As measured, unstrained Cu2O (cuprite, Pn-3m) has a band gap of 2.17 eV. We ran HSE06 on Cu2O [Pn-3m] (+3% uniaxial strain along [110]) and found that its calculated min. direct gap is 2.019 eV.